Sc4AlInN6 in C2/m, no. 12 / PET-MAD-S 1.6 (machine-learned potential) / average volume per atom: 11.1 Å³ per atom
ordered Zr0.5Ti0.5O2 in Cmmm, no. 65, +1% isotropic strain within the (001) plane / PBE / average volume per atom: 12.0 Å³ per atom
CdZn2S3 in P3m1, no. 156 / LDA / average volume per atom: 20.1 Å³ per atom
BiSbS3 in Cm, no. 8 / r2SCAN+D3(BJ) / average volume per atom: 25.2 Å³ per atom
rutile tantalum dioxide in P4_2/mnm, no. 136 / PBE / average volume per atom: 12.0 Å³ per atom; vs experiment: TaO2 (I41/a): volume = 11.31 Å³/atom (diffraction)
KScSn2O6 in Pmm2, -1.5% biaxial strain in the (010) plane / PBE / average volume per atom: 13.8 Å³ per atom
WSiC2 in P-4m2, no. 115 / LDA / average volume per atom: 11.4 Å³ per atom
Pd3In3Sn2 in R3m, at 4 GPa / PET-MAD-S 1.6 (machine-learned potential) / average volume per atom: 20.5 Å³ per atom
Al4TeSeS2 in P3m1, no. 156 / SevenNet-0+D3(BJ) (machine-learned potential) / average volume per atom: 24.0 Å³ per atom
tetragonal cesium superoxide, -2% isotropic strain within the (001) plane / SevenNet-l3i5 (machine-learned potential) / average volume per atom: 23.6 Å³ per atom; vs experiment: unstrained CsO2 (I4/mmm): volume = 24.55 Å³/atom (diffraction)
NbAg2 in I4/mmm, no. 139, 9 GPa / AM05 / average volume per atom: 15.8 Å³ per atom
antiperovskite Li3OF / LDA / average volume per atom: 9.3 Å³ per atom
PbSrHf2O6 in P4/mmm, no. 123, 12 GPa / LDA / average volume per atom: 12.8 Å³ per atom
Li4Mg in C2/m, no. 12, +3% isotropic strain within the (001) plane / rev-vdW-DF2 / average volume per atom: 21.5 Å³ per atom
Al3P2As in C222, no. 21, +1.6% isotropic strain within the (001) plane / PBEsol / average volume per atom: 21.6 Å³ per atom
wurtzite GaN in P63mc, +2.4% biaxial strain in the (11-20) plane / GFN1-xTB (tight binding) / average volume per atom: 13.4 Å³ per atom; vs experiment: unstrained GaN (P63mc): volume = 11.52 Å³/atom (diffraction)
BST50 in P4/mmm, no. 123 / PBEsol / average volume per atom: 12.1 Å³ per atom
Cd5OSe4 in I4/mmm / MACE-MPA-0 (machine-learned potential) / average volume per atom: 22.0 Å³ per atom
ordered HgS0.5Se0.5 in Amm2, no. 38 / rev-vdW-DF2 / average volume per atom: 23.7 Å³ per atom
ordered ZnS0.5Se0.5 in P3m1, no. 156 / vdW-DF-C09 / average volume per atom: 20.8 Å³ per atom
Al2TaNbS8 in C2, +3% biaxial strain in the (001) plane / MACE-MPA-0 (machine-learned potential) / average volume per atom: 29.0 Å³ per atom
ordered Ga0.6Al0.4Sb in R3m, no. 160, 3 GPa / BLYP / average volume per atom: 30.2 Å³ per atom
GaAlSb2 in Pm, -1.6% uniaxial strain along [010] / PBEsol / average volume per atom: 28.7 Å³ per atom
Sc4InN5 in C2/m, +1% biaxial strain in the (001) plane / r2SCAN / average volume per atom: 11.9 Å³ per atom